DFT results

crystal	space group	system	method	remark	result	experimental value
rhombohedral Zn₃GeO₄	R3m, #160	+1% biaxial strain in the (0001) plane	DFT (LDA)	-	CBM effective mass 0.16 m_e	-
BaSrNb2O6	P4/mmm	-	rSCAN	-	density of electronic states g(E) within roughly 0.2 eV on either side of the Fermi level 0.254 states/eV per atom	-
CsLiMoSe4	F-43m	-	DFT-PBEsol	-	atomic volume 45.8 A^3/atom	-
ScNbSi	Fmmm	+1.5% shear strain between [001] and [010]	DFT (r2SCAN)	-	mean nearest-neighbour distance 2.682 Å; minimum distance from Nb to its nearest neighbors 2.697 Å; maximum distance from Nb to its first-shell neighbors 3.547 Å	-
cubic MnCoLa₂O₆	Fm3̄m, #225	-	hybrid DFT (HSE06)	-	highest spin magnetic moment among all atomic sites 3.020 μB	-
rhombohedral InSbSe₃	R3m, #160	-0.75% biaxial strain in the (0001) plane	rVV10	-	lowest zone-center optical phonon frequency (negative if imaginary) 42.81 1/cm	-
rhombohedral Zn₂PBr	R3m, #160	-	PBE+D3(BJ)	-	lattice constant a 3.985 Å; c-axis lattice parameter 20.35 Å; density 4.302 g/cm³; mean nearest-neighbour distance 2.361 Å; minimum distance from Br to its nearest neighbors 2.638 Å; maximum distance from Br to its first-shell neighbors 2.638 Å	-
zinc-blende Si₀.₅Sn₀.₅	-	-	MS2	-	CBM effective mass 0.27 m_e	-
rock-salt KCl	Fm3̄m, #225	at 1 GPa	DFT (r2SCAN)	-	lattice constant a 6.193 Å; density 2.084 g/cm³; mean nearest-neighbour distance 3.097 Å; minimum distance from Cl to its nearest neighbors 3.097 Å; maximum distance from Cl to its first-shell neighbors 3.097 Å; volumetric change -4.488 %	KCl (Fm-3m) at ambient pressure: a = 6.29 Å (298 K); KCl (sylvine, Fm-3m) at ambient pressure: density = 1.98 g/cm³
tetragonal ordered W₀.₅Mo₀.₅O₃	P4/mmm, #123	-	SCAN	-	calculated minimum direct energy gap 0.503 eV	-
AlF3	Pm-3m	+2% biaxial strain in the (001) plane, other dimensions held	WC	-	CBM effective mass 0.58 m_e	-
rhombohedral Al₂Hf₅C₃	R3̄m, #166	-1.2% biaxial strain in the (0001) plane	DFT-PBE	-	atomic volume 15.6 A^3/atom	-
RuFeCoSi	F-43m	-	DFT (r2SCAN)	-	calculated electronic band gap 0.00 eV	-
MnS2	Pa-3	no spin	DFT-PBEsol	doubtful	density of electronic states g(E) within roughly 0.4 eV on either side of the Fermi level 1.244 states/eV per atom	-
WTaS₂Se₂	-	two-dimensional (2D) nanosheet	DFT-PBEsol	-	density of electronic states g(E) within roughly 0.2 eV on either side of the Fermi level 0.489 states/eV per atom	-
monoclinic ordered Sc₀.₅Al₀.₅N	C2/m, #12	-	DFT (LDA)	-	atomic volume 9.6 A^3/atom	-